[DFT-PBE] Sc2O2Te (I4/mmm, tetragonal), uniaxial [001] strain of +1%: cell volume per atom = 17 Å³/atom
[DFT-PBEsol] Ga2AlN3 (Cm, monoclinic): cell volume per atom = 11 Å³/atom
[DFT-r2SCAN] Mg3SnO4 (Cmmm, orthorhombic), at the lattice parameters of Mg3ZnO4 (remark: doubtful: the gap is so narrow that the bands may be crossed or inverted): calculated bandgap energy = 0.1 eV
[DFT-PBE] anatase TiO2 (I41/amd, tetragonal) (remark: doubtful: it includes the strain energy of another functional's geometry): E − E(Pbcn) = -27.51 meV/atom
[PBE+U] EuZrS3 (Pnma, orthorhombic): largest local magnetic moment (spin contribution) = 6.710 μB
[GW (G0W0@PBE)] ordered InP0.5As0.5 (P-4m2, tetragonal): calculated bandgap energy = 0.6 eV
[DFT (LDA)] Nb4WSi (P4/mcc, tetragonal): DOS within ~0.4 eV of EF = 1.017 states/eV per atom
[DFT-PBEsol] CsAgO (I4/mmm, tetragonal), I-4m2 before relaxation: minimum optical phonon frequency ω_min at the Γ point (imaginary modes negative) = 34.21 cm-1, mean high-frequency relative permittivity = 4.013, long-wavelength index of refraction (isotropic average) = 2.003
[PET-OMAD-S (machine-learned potential)] MgGeN2 (P3m1, trigonal): minimum optical phonon frequency ω_min at the Γ point (imaginary modes negative) = 118.2 cm-1
[DFT-PBE] ScZnInO4 (R3m, rhombohedral): harmonic average of the effective mass of holes over crystal directions = 2.275 m0, GH = 44.51 GPa, E_VRH = 120.9 GPa, C11 = 219.7 GPa, C12 = 144.1 GPa
[PBE+D3(BJ)] CuAu-ordered InGaSb2 (P-4m2): cell volume per atom = 32 Å³/atom
[DFT-PBE] ordered Hf0.25Zr0.75O2 (C2/m, monoclinic) (remark: without LO-TO splitting): highest-frequency Γ mode without LO–TO splitting = 752 cm-1
[SevenNet-0 (machine-learned potential)] rock-salt ZrC (Fm-3m): longitudinal wave speed cL in a polycrystal = 8.275 km/s, transverse wave speed cT in a polycrystalline solid = 4.837 km/s, Debye temperature from elastic constants = 676.3 K [experimental value: longitudinal speed of sound = 8.24 km/s (298 K), Debye temperature = 617 K (NaCl type, 298 K, diffraction, X-ray Debye-Waller factors)]
[PET-OMat-S (machine-learned potential)] HoAs (Fm-3m, cubic), -1.5% equibiaxial strain in (110) (remark: not the ground state): cell volume per atom = 24 Å³/atom [experimental value: unstrained HoAs (Fm-3m): volume = 24.00 Å³/atom (diffraction)]
[RPBE+D3] MgZnNBr (R3m, rhombohedral), at 0.5 gigapascals (remark: doubtful): harmonic average of the effective mass of holes over crystal directions = 0.633 m0
[SevenNet-l3i5+D3(BJ) (machine-learned potential)] CdHgZn2S4 (P3m1, trigonal), (10-10)-plane biaxial strain: +2%, cell clamped out of plane: strain-induced change in total energy = 8.119 meV/atom, mean in-plane stress σ∥ (positive = tensile) = 2.762 GPa